Crystal & Symmetry & System & Method & Remark & Highest zone-center phonon [cm-1] & experiment \\
\hline
Mg$_{5}$PdSn & P4/mmm & - & PET-OMat-S (machine-learned potential) & without LO-TO splitting & 283 & - \\
GaAl2BAs4 & P3m1 & - & r2SCAN meta-GGA & without LO-TO splitting & 624 & - \\
Y$_{2}$O$_{2}$BrI & P4mm & under +2.25% shear between [110] and [001] & rVV10 & without LO-TO splitting & 514 & - \\
SrNi2As2 & I4/mmm & -1.5% biaxial strain in the (100) plane & HSE12s & without LO-TO splitting & 241 & - \\
AgPN$_{2}$ & I$\bar{4}$2d & - & r2SCAN meta-GGA & without LO-TO splitting & 1099 & - \\
Sr$_{2}$AuO$_{2}$Br & R$\bar{3}$m & - & r2SCAN+D3(BJ)-ATM & without LO-TO splitting & 599 & - \\
Li2CdGeSe2Te2 & C2 & - & r2SCAN meta-GGA & without LO-TO splitting & 358 & - \\
Na$_{3}$BiS$_{4}$ & I$\bar{4}$3m & - & DFT (PBEsol) & without LO-TO splitting & 321 & - \\
ε-Fe & - & (11$\bar{2}$0) plane strained biaxially by -1.5% & DFT-LDA & without LO-TO splitting & 380 & - \\
Li$_{6}$S$_{2}$Se & I4/mmm & (001) plane strained biaxially by -0.75% & DFT (PBEsol) & without LO-TO splitting & 482 & - \\
Ba$_{3}$Ca$_{2}$SnS$_{6}$ & C2 & - & MACE-MPA-0 (machine-learned potential) & without LO-TO splitting & 243 & - \\
InGa3P4 & Pm & - & GFN1-xTB (tight binding) & without LO-TO splitting & 353 & - \\
CsK$_{2}$Cl$_{3}$ & P$\bar{3}$m1 & fixed CsK$_{2}$Br$_{3}$ cell & N12 & without LO-TO splitting & 145 & - \\
WRh & P4/nmm & - & DFT (PBEsol) & without LO-TO splitting & 236 & - \\
Mg$_{2}$Y & Fd$\bar{3}$m & - & r2SCAN meta-GGA & without LO-TO splitting & 340 & - \\
LaScGa2 & P4/mmm & +1% uniaxial strain along [001] & HSE06 hybrid DFT & without LO-TO splitting & 202 & - \\
perovskite SrFeO$_{3}$ & - & (110) plane strained biaxially by -1.5% & HSE06 hybrid DFT & without LO-TO splitting & 573 & unstrained SrFeO3 (cubic perovskite, Pm-3m): highest zone-centre phonon 559 cm⁻¹ (300 K, far-infrared ellipsometry) \\
V$_{2}$O$_{5}$ & Fdd2 & - & r2SCAN meta-GGA & without LO-TO splitting & 1077 & V2O5 (layered V2O5 (PDF 41-1426), Pmmn): highest zone-centre phonon 996 cm⁻¹ (powder, operando Raman spectroscopy) \\
Pt$_{4}$NiPd$_{3}$Si$_{4}$ & I$\bar{4}$2m & - & PET-OMat-S (machine-learned potential) & without LO-TO splitting & 449 & - \\
InGa$_{2}$N$_{3}$ & P3m1 & fixed InAl$_{2}$N$_{3}$ cell & SevenNet-l3i5 (machine-learned potential) & without LO-TO splitting & 695 & - \\
FeCu$_{4}$S$_{4}$ & I$\bar{4}$2m & ε_[001] = +1%, uniaxial & MACE-MPA-0 (machine-learned potential) & without LO-TO splitting & 333 & - \\
Ru$_{2}$Co$_{2}$Ni & P2/m & (001) plane strained biaxially by -1% & CHGNet 0.3.0 (machine-learned potential) & without LO-TO splitting & 238 & - \\
Pb$_{3}$Hg$_{3}$S$_{4}$Se$_{2}$ & P3m1 & - & r2SCAN meta-GGA & without LO-TO splitting & 267 & - \\
Mn$_{2}$B & I4/mcm & - & r2SCAN meta-GGA & without LO-TO splitting & 637 & - \\
RhCu2Ga & P4/mmm & +1% uniaxial strain along [110] & DFT (PBEsol) & without LO-TO splitting & 250 & - \\
In2S3 & C2/m & - & DFT (PBEsol) & without LO-TO splitting & 303 & In2S3 (beta, I41/amd): highest zone-centre phonon 368 cm⁻¹ (300 K, Raman) \\
Sr$_{2}$CuSi & Amm2 & - & DFT (PBEsol) & without LO-TO splitting & 315 & - \\
YbNi2Si2 & I4/mmm & +1.5% biaxial strain in the (100) plane, other dimensions held & r2SCAN meta-GGA & without LO-TO splitting & 354 & - \\
WRu$_{3}$N$_{4}$ & Cmm2 & - & DFT (PBEsol) & without LO-TO splitting & 695 & - \\
Sr$_{2}$YScNi$_{4}$Zn$_{2}$ & C222 & - & PET-OMat-S (machine-learned potential) & without LO-TO splitting & 213 & - \\
Mg2Sc2MoWO8 & C2/m & at 5 GPa & DFT (PBEsol) & not the ground state; without LO-TO splitting & 689 & - \\
K2NiF4-type Sr$_{2}$MnO$_{4}$ & - & (100) plane strained biaxially by +1.2% & r2SCAN meta-GGA & not the ground state; without LO-TO splitting & 525 & - \\